Simulation summary

Boltzmann equation in r2SCAN gives Sc4Ga2O in I4/mmm a Wigner coherence term as a fraction of the total lattice thermal conductivity at room temperature (r2SCAN, Boltzmann transport) of 2.28 % and a r2SCAN Boltzmann-equation mean phonon linewidth relative to frequency at room temperature of 1.28 %.

Boltzmann equation in r2SCAN predicts that wurtzite-kesterite Ag<sub>2</sub>ZnSiS<sub>4</sub> has a Wigner coherence term as a fraction of the total lattice thermal conductivity at room temperature (r2SCAN, Boltzmann transport) of 20.97 %, a κ<sub>L</sub> anisotropy (max/min) at room temperature from the r²SCAN phonon BTE of 1.10, a lattice contribution to the thermal conductivity along the least conducting axis at room temperature, calculated by solving the BTE with the r²SCAN functional of 0.59 W/(m K), a r2SCAN Boltzmann-equation mean phonon linewidth relative to frequency at room temperature of 4.20 % and a r2SCAN direction-averaged lattice thermal conductivity κ<sub>L</sub> at room temperature of 0.61 W/(m K).

Boltzmann equation in r2SCAN gives Ca<sub>2</sub>Ti<sub>3</sub>O<sub>8</sub> in C2/m a Wigner coherence term as a fraction of the total lattice thermal conductivity at room temperature (r2SCAN, Boltzmann transport) of 27.33 %, a κ<sub>L</sub> anisotropy (max/min) at room temperature from the r²SCAN phonon BTE of 1.20, a lattice contribution to the thermal conductivity along the least conducting axis at room temperature, calculated by solving the BTE with the r²SCAN functional of 2.62 W/(m K), a r2SCAN Boltzmann-equation mean phonon linewidth relative to frequency at room temperature of 7.24 %, an orientation-averaged phonon thermal conductivity at room temperature from r²SCAN Boltzmann transport calculations of 2.91 W/(m K) and a direction-averaged κ<sub>L</sub> (r2SCAN, 300 K, 20 nm grains) of 1.96 W/(m K).

Boltzmann equation in r2SCAN predicts that CoScTe in F-43m has a Wigner coherence term as a fraction of the total lattice thermal conductivity at room temperature (r2SCAN, Boltzmann transport) of 0.40 %, a κ<sub>L</sub> anisotropy (max/min) at room temperature from the r²SCAN phonon BTE of 1.00, a lattice contribution to the thermal conductivity along the least conducting axis at room temperature, calculated by solving the BTE with the r²SCAN functional of 15.01 W/(m K), a r2SCAN Boltzmann-equation mean phonon linewidth relative to frequency at room temperature of 0.44 % and a r2SCAN direction-averaged lattice thermal conductivity κ<sub>L</sub> at room temperature of 15.01 W/(m K).

Boltzmann equation in r2SCAN predicts that LiNbO3-type zinc metastannate has a Wigner coherence term as a fraction of the total lattice thermal conductivity at room temperature (r2SCAN, Boltzmann transport) of 5.00 %, a κ<sub>L</sub> anisotropy (max/min) at room temperature from the r²SCAN phonon BTE of 1.14, a lattice contribution to the thermal conductivity along the least conducting axis at room temperature, calculated by solving the BTE with the r²SCAN functional of 7.65 W/(m K), a r2SCAN Boltzmann-equation mean phonon linewidth relative to frequency at room temperature of 2.30 % and a r2SCAN direction-averaged lattice thermal conductivity κ<sub>L</sub> at room temperature of 8.01 W/(m K).

Boltzmann equation in r2SCAN predicts that BaY<sub>2</sub>O<sub>4</sub> (barium yttrium oxide) in Pnma has a Wigner coherence term as a fraction of the total lattice thermal conductivity at room temperature (r2SCAN, Boltzmann transport) of 7.14 %, a ratio of the largest to the smallest principal lattice thermal conductivity at room temperature calculated with r2SCAN of 2.55, a lattice thermal conductivity along the least conductive direction at room temperature (r2SCAN) of 3.38 W/(m K), an average frequency-normalised phonon broadening at room temperature at the r2SCAN level of 2.1 % and an orientation-averaged phonon thermal conductivity at room temperature from r²SCAN Boltzmann transport calculations of 5.32 W/(m K). Experimentally, BaY2O4 (Pnma) has a thermal conductivity of 3.9 W/(m K) (polycrystal, 88% dense, 298 K, laser flash with Neumann-Kopp heat capacity).

Boltzmann equation in r2SCAN+rVV10 gives CuSbS3 in R-3 a Wigner coherence term as a fraction of the total lattice thermal conductivity at room temperature (r2SCAN, Boltzmann transport) of 0.89 %, a κ<sub>L</sub> anisotropy (max/min) at room temperature from the r²SCAN phonon BTE of 7.99, a lattice thermal conductivity along the least conductive direction at room temperature (dispersion-corrected r2SCAN) of 2.20 W/(m K), a mean relative phonon linewidth at room temperature (dispersion-corrected r2SCAN) of 2.0 % and an orientation-averaged phonon thermal conductivity at room temperature from r²SCAN Boltzmann transport calculations of 12.47 W/(m K).

Boltzmann equation in r2SCAN predicts that CaWO<sub>4</sub> (calcium tungsten oxide) in I4<sub>1</sub>/a has a Wigner coherence term as a fraction of the total lattice thermal conductivity at room temperature (r2SCAN, Boltzmann transport) of 12.76 %, a κ<sub>L</sub> anisotropy (max/min) at room temperature from the r²SCAN phonon BTE of 1.11, a lattice contribution to the thermal conductivity along the least conducting axis at room temperature, calculated by solving the BTE with the r²SCAN functional of 2.64 W/(m K), a r2SCAN Boltzmann-equation mean phonon linewidth relative to frequency at room temperature of 2.75 % and a r2SCAN direction-averaged lattice thermal conductivity κ<sub>L</sub> at room temperature of 2.83 W/(m K). When it is measured, the thermal conductivity is 4.6 W/(m K) (single crystal).

Boltzmann equation in r2SCAN gives Ca<sub>2</sub>HgZnS<sub>4</sub> in I-42m a Wigner coherence term as a fraction of the total lattice thermal conductivity at room temperature (r2SCAN, Boltzmann transport) of 11.00 %, a κ<sub>L</sub> anisotropy (max/min) at room temperature from the r²SCAN phonon BTE of 1.96, a lattice contribution to the thermal conductivity along the least conducting axis at room temperature, calculated by solving the BTE with the r²SCAN functional of 1.03 W/(m K), a r2SCAN Boltzmann-equation mean phonon linewidth relative to frequency at room temperature of 3.10 % and a r2SCAN direction-averaged lattice thermal conductivity κ<sub>L</sub> at room temperature of 1.68 W/(m K).

Boltzmann equation in r2SCAN+rVV10 predicts that AgIn<sub>3</sub>P<sub>2</sub>Te<sub>2</sub> in P-4m2 has a Wigner coherence term as a fraction of the total lattice thermal conductivity at room temperature (r2SCAN, Boltzmann transport) of 3.93 %, a κ<sub>L</sub> anisotropy (max/min) at room temperature from the r²SCAN phonon BTE of 2.48, a lattice contribution to the thermal conductivity along the least conducting axis at room temperature, calculated by solving the BTE with the r²SCAN functional of 0.99 W/(m K), a r2SCAN Boltzmann-equation mean phonon linewidth relative to frequency at room temperature of 3.48 % and an orientation-averaged phonon thermal conductivity at room temperature from r²SCAN Boltzmann transport calculations of 1.97 W/(m K).

Boltzmann equation in r2SCAN+rVV10 gives K<sub>2</sub>MgSnTe<sub>4</sub> in I-42m a Wigner coherence term as a fraction of the total lattice thermal conductivity at room temperature (r2SCAN, Boltzmann transport) of 4.72 %, a κ<sub>L</sub> anisotropy (max/min) at room temperature from the r²SCAN phonon BTE of 2.22, a lattice contribution to the thermal conductivity along the least conducting axis at room temperature, calculated by solving the BTE with the r²SCAN functional of 0.90 W/(m K), a r2SCAN Boltzmann-equation mean phonon linewidth relative to frequency at room temperature of 2.30 % and an orientation-averaged phonon thermal conductivity at room temperature from r²SCAN Boltzmann transport calculations of 1.27 W/(m K).

Boltzmann equation in r2SCAN predicts that melilite-type Ba<sub>2</sub>ZnGe<sub>2</sub>O<sub>7</sub> has a Wigner coherence term as a fraction of the total lattice thermal conductivity at room temperature (r2SCAN, Boltzmann transport) of 13.85 %, a κ<sub>L</sub> anisotropy (max/min) at room temperature from the r²SCAN phonon BTE of 1.25, a lattice contribution to the thermal conductivity along the least conducting axis at room temperature, calculated by solving the BTE with the r²SCAN functional of 1.98 W/(m K), a r2SCAN Boltzmann-equation mean phonon linewidth relative to frequency at room temperature of 3.11 % and an orientation-averaged phonon thermal conductivity at room temperature from r²SCAN Boltzmann transport calculations of 2.30 W/(m K).

Boltzmann equation in r2SCAN+rVV10 predicts that Rb<sub>4</sub>P<sub>2</sub>Se<sub>9</sub> in C2/c has a Wigner coherence term as a fraction of the total lattice thermal conductivity at room temperature (r2SCAN, Boltzmann transport) of 44.76 %, a κ<sub>L</sub> anisotropy (max/min) at room temperature from the r²SCAN phonon BTE of 1.40, a lattice contribution to the thermal conductivity along the least conducting axis at room temperature, calculated by solving the BTE with the r²SCAN functional of 0.29 W/(m K), a r2SCAN Boltzmann-equation mean phonon linewidth relative to frequency at room temperature of 6.31 % and an orientation-averaged phonon thermal conductivity at room temperature from r²SCAN Boltzmann transport calculations of 0.33 W/(m K).

Boltzmann equation in r2SCAN predicts that Sr<sub>6</sub>ScAl(BO<sub>3</sub>)<sub>6</sub> in R-3 has a Wigner coherence term as a fraction of the total lattice thermal conductivity at room temperature (r2SCAN, Boltzmann transport) of 14.01 %, a κ<sub>L</sub> anisotropy (max/min) at room temperature from the r²SCAN phonon BTE of 1.32, a lattice contribution to the thermal conductivity along the least conducting axis at room temperature, calculated by solving the BTE with the r²SCAN functional of 2.63 W/(m K), a r2SCAN Boltzmann-equation mean phonon linewidth relative to frequency at room temperature of 1.99 % and a r2SCAN direction-averaged lattice thermal conductivity κ<sub>L</sub> at room temperature of 2.91 W/(m K).

Boltzmann equation in r2SCAN gives Hf3GeO8 in P-43m a Wigner coherence term as a fraction of the total lattice thermal conductivity at room temperature (r2SCAN, Boltzmann transport) of 5.81 %, a κ<sub>L</sub> anisotropy (max/min) at room temperature from the r²SCAN phonon BTE of 1.00, a lattice thermal conductivity along the least conductive direction at room temperature (r2SCAN) of 6.83 W/(m K), a r2SCAN Boltzmann-equation mean phonon linewidth relative to frequency at room temperature of 2.16 % and an orientation-averaged phonon thermal conductivity at room temperature from r²SCAN Boltzmann transport calculations of 6.83 W/(m K).

Boltzmann equation in r2SCAN+rVV10 gives dolomite calcium magnesium carbonate a Wigner coherence term as a fraction of the total lattice thermal conductivity at room temperature (r2SCAN, Boltzmann transport) of 5.34 %, a κ<sub>L</sub> anisotropy (max/min) at room temperature from the r²SCAN phonon BTE of 1.23, a lattice thermal conductivity along the least conductive direction at room temperature (dispersion-corrected r2SCAN) of 6.43 W/(m K), a r2SCAN Boltzmann-equation mean phonon linewidth relative to frequency at room temperature of 1.72 % and an orientation-averaged phonon thermal conductivity at room temperature from r²SCAN Boltzmann transport calculations of 7.42 W/(m K). In the lab, it shows a thermal conductivity of 5.51 W/(m K) (dolomite, 293 K).

Boltzmann equation in r2SCAN predicts that Sc<sub>3</sub>CrO<sub>6</sub> in R-3 has a Wigner coherence term as a fraction of the total lattice thermal conductivity at room temperature (r2SCAN, Boltzmann transport) of 3.70 % and a r2SCAN Boltzmann-equation mean phonon linewidth relative to frequency at room temperature of 0.94 %.

Boltzmann equation in r2SCAN gives Zn<sub>2</sub>Al<sub>4</sub>Si<sub>5</sub>O<sub>18</sub> in Cccm a Wigner coherence term as a fraction of the total lattice thermal conductivity at room temperature (r2SCAN, Boltzmann transport) of 21.29 % and a r2SCAN Boltzmann-equation mean phonon linewidth relative to frequency at room temperature of 1.95 %.

Boltzmann equation in r2SCAN gives SrMo<sub>5</sub>O<sub>8</sub> in P2<sub>1</sub>/c a Wigner coherence term as a fraction of the total lattice thermal conductivity at room temperature (r2SCAN, Boltzmann transport) of 3.75 %, a κ<sub>L</sub> anisotropy (max/min) at room temperature from the r²SCAN phonon BTE of 1.55, a lattice contribution to the thermal conductivity along the least conducting axis at room temperature, calculated by solving the BTE with the r²SCAN functional of 7.27 W/(m K) and a r2SCAN Boltzmann-equation mean phonon linewidth relative to frequency at room temperature of 0.75 %.

Boltzmann equation in r2SCAN gives ZnO in F-43m a Wigner coherence term as a fraction of the total lattice thermal conductivity at room temperature (r2SCAN, Boltzmann transport) of 0.50 %, a κ<sub>L</sub> anisotropy (max/min) at room temperature from the r²SCAN phonon BTE of 1.00, a lattice thermal conductivity along the least conductive direction at room temperature (r2SCAN) of 53.0 W/(m K), a r2SCAN Boltzmann-equation mean phonon linewidth relative to frequency at room temperature of 0.72 % and an orientation-averaged phonon thermal conductivity at room temperature from r²SCAN Boltzmann transport calculations of 52.96 W/(m K). In the lab, ZnO (wurtzite, P63mc) shows a thermal conductivity of 0.54 W/(cm K), or 54 W/(m K) (approximate value).

Boltzmann equation in r2SCAN gives AgCuHgSnTe4 in I-4 a Wigner coherence term as a fraction of the total lattice thermal conductivity at room temperature (r2SCAN, Boltzmann transport) of 5.00 % and an average frequency-normalised phonon broadening at room temperature at the r2SCAN level of 4.3 %.

Boltzmann equation in r2SCAN predicts that K2PbO3 in Cmc21 has a Wigner coherence term as a fraction of the total lattice thermal conductivity at room temperature (r2SCAN, Boltzmann transport) of 14.87 %, a κ<sub>L</sub> anisotropy (max/min) at room temperature from the r²SCAN phonon BTE of 2.15, a lattice contribution to the thermal conductivity along the least conducting axis at room temperature, calculated by solving the BTE with the r²SCAN functional of 1.21 W/(m K), a r2SCAN Boltzmann-equation mean phonon linewidth relative to frequency at room temperature of 4.80 % and a r2SCAN direction-averaged lattice thermal conductivity κ<sub>L</sub> at room temperature of 1.73 W/(m K).

Boltzmann equation in r2SCAN predicts that Ga<sub>4</sub>GeS<sub>4</sub> in Pa-3 has a Wigner coherence term as a fraction of the total lattice thermal conductivity at room temperature (r2SCAN, Boltzmann transport) of 2.93 %, a κ<sub>L</sub> anisotropy (max/min) at room temperature from the r²SCAN phonon BTE of 1.00, a lattice contribution to the thermal conductivity along the least conducting axis at room temperature, calculated by solving the BTE with the r²SCAN functional of 8.79 W/(m K), a r2SCAN Boltzmann-equation mean phonon linewidth relative to frequency at room temperature of 0.64 % and a r2SCAN direction-averaged lattice thermal conductivity κ<sub>L</sub> at room temperature of 8.79 W/(m K).

Boltzmann equation in r2SCAN predicts that LiAlSe2 in Pna21 has a Wigner coherence term as a fraction of the total lattice thermal conductivity at room temperature (r2SCAN, Boltzmann transport) of 1.16 %, a κ<sub>L</sub> anisotropy (max/min) at room temperature from the r²SCAN phonon BTE of 1.15, a lattice contribution to the thermal conductivity along the least conducting axis at room temperature, calculated by solving the BTE with the r²SCAN functional of 8.54 W/(m K), a r2SCAN Boltzmann-equation mean phonon linewidth relative to frequency at room temperature of 1.24 % and an orientation-averaged phonon thermal conductivity at room temperature from r²SCAN Boltzmann transport calculations of 9.11 W/(m K).

Boltzmann equation in r2SCAN predicts that ZnAl<sub>2</sub>GeN<sub>4</sub> in I-42m has a Wigner coherence term as a fraction of the total lattice thermal conductivity at room temperature (r2SCAN, Boltzmann transport) of 0.23 %, a ratio of the largest to the smallest principal lattice thermal conductivity at room temperature calculated with r2SCAN of 1.11, a lattice thermal conductivity along the least conductive direction at room temperature (r2SCAN) of 73.65 W/(m K), an average frequency-normalised phonon broadening at room temperature at the r2SCAN level of 0.4 % and an orientation-averaged phonon thermal conductivity at room temperature from r²SCAN Boltzmann transport calculations of 79.28 W/(m K).

Boltzmann equation in r2SCAN+rVV10 gives Cd2Sn2AsP3 in C2 a Wigner coherence term as a fraction of the total lattice thermal conductivity at room temperature (r2SCAN, Boltzmann transport) of 0.43 %, a lattice thermal conductivity anisotropy κ<sub>max</sub>/κ<sub>min</sub> at room temperature (dispersion-corrected r2SCAN) of 1.14, a lattice thermal conductivity along the least conductive direction at room temperature (dispersion-corrected r2SCAN) of 11.18 W/(m K), a mean relative phonon linewidth at room temperature (dispersion-corrected r2SCAN) of 0.9 % and an orientation-averaged phonon thermal conductivity at room temperature from r²SCAN Boltzmann transport calculations of 11.94 W/(m K).

Boltzmann equation in r2SCAN gives CaMgGe<sub>2</sub>O<sub>6</sub> in C2/c a Wigner coherence term as a fraction of the total lattice thermal conductivity at room temperature (r2SCAN, Boltzmann transport) of 8.66 %, a κ<sub>L</sub> anisotropy (max/min) at room temperature from the r²SCAN phonon BTE of 1.69, a lattice contribution to the thermal conductivity along the least conducting axis at room temperature, calculated by solving the BTE with the r²SCAN functional of 4.40 W/(m K), a r2SCAN Boltzmann-equation mean phonon linewidth relative to frequency at room temperature of 1.67 % and a r2SCAN direction-averaged lattice thermal conductivity κ<sub>L</sub> at room temperature of 5.7 W/(m K).

Boltzmann equation in r2SCAN predicts that perovskite lanthanum lutetium oxide has a Wigner coherence term as a fraction of the total lattice thermal conductivity at room temperature (r2SCAN, Boltzmann transport) of 16.13 %, a ratio of the largest to the smallest principal lattice thermal conductivity at room temperature calculated with r2SCAN of 1.05, a lattice thermal conductivity along the least conductive direction at room temperature (r2SCAN) of 2.79 W/(m K), an average frequency-normalised phonon broadening at room temperature at the r2SCAN level of 4.1 % and an orientation-averaged phonon thermal conductivity at room temperature from r²SCAN Boltzmann transport calculations of 2.86 W/(m K).